Simulation summary

r2SCAN predicts that Zn5Cu6Ge (space group P2/m) has a volume of 13 Å³/atom.

r2SCAN predicts that GaZnHf (space group P-6m2) has a volume of 17 Å³/atom.

r2SCAN+rVV10 predicts that HgBiCsBr6 (space group P312) has a volume of 40 Å³/atom.

r2SCAN+rVV10 gives PdAg6Br12 (space group R-3) a volume of 26 Å³/atom.

r2SCAN predicts that AcHF4 (space group Cmcm) has a volume of 16 Å³/atom.

r2SCAN predicts that Ag8Rh (space group I4/mmm) has a volume of 17 Å³/atom.

r2SCAN gives Rh5Nb2Si (space group Pbam) a volume of 14 Å³/atom.

r2SCAN gives A15 V3Ge (space group Pm-3n) a volume of 13 Å³/atom. As measured, it has a volume of 13.61 Å³/atom (diffraction).

r2SCAN+rVV10 gives SrSiAs2 (space group C2/c) a volume of 25 Å³/atom.

r2SCAN gives RhTiSi (space group Pnma) a volume of 14 Å³/atom.

r2SCAN+rVV10 gives C12H8CuN8NiO4 (space group C2/c) a volume of 12 Å³/atom.

r2SCAN+rVV10 predicts that Au5Ge2Te7 (space group C2) has a volume of 30 Å³/atom.

r2SCAN+U+rVV10 predicts that V2HgRbBr8 (space group C2/m) has a volume of 34 Å³/atom.

r2SCAN+rVV10 predicts that CuC2N3 (space group Cmcm) has a volume of 13 Å³/atom.

r2SCAN predicts that Zr3CN2 (space group C2/c) has a volume of 12 Å³/atom.

r2SCAN predicts that V4NbTi (space group F-43m) has a volume of 15 Å³/atom.

r2SCAN+U gives V2Si2O7 (space group Fd-3m) a volume of 9 Å³/atom.

r2SCAN gives Y2V4Si3C3 (space group C2/c) a volume of 13 Å³/atom.

r2SCAN gives EuZnPH (space group P63mc) a volume of 17 Å³/atom.

r2SCAN gives Ir3CaB2 (space group P6/mmm) a volume of 13 Å³/atom.

r2SCAN+U predicts that Co3Li5O8 (space group C2/m) has a volume of 8 Å³/atom.

r2SCAN gives ThSc4Mg3 (space group P4/mmm) a volume of 25 Å³/atom.

r2SCAN gives Y2ZrRhPt2Zn3 (space group Amm2) a volume of 19 Å³/atom.

r2SCAN gives Sr3MgOs2O9 (space group P-3m1) a volume of 12 Å³/atom.

r2SCAN predicts that Sn2NbTiSb2 (space group P4mm) has a volume of 22 Å³/atom.

r2SCAN+rVV10 gives Au4Mg2Sr2Ba3 (space group P-3m1) a volume of 34 Å³/atom.

r2SCAN gives Pd13Sb2 (space group P-1) a volume of 16 Å³/atom.

r2SCAN gives Sc3PdGa3 (space group C2/m) a volume of 19 Å³/atom.

r2SCAN+rVV10 predicts that C15H14F2N2Si (space group P-1) has a volume of 9 Å³/atom.

r2SCAN predicts that YbPuSi2O7 (space group C2) has a volume of 13 Å³/atom.

r2SCAN predicts that Co16TiLa2 (space group R3m) has a volume of 13 Å³/atom.

r2SCAN predicts that Zn5CuFe4 (space group P4/mmm) has a volume of 12 Å³/atom.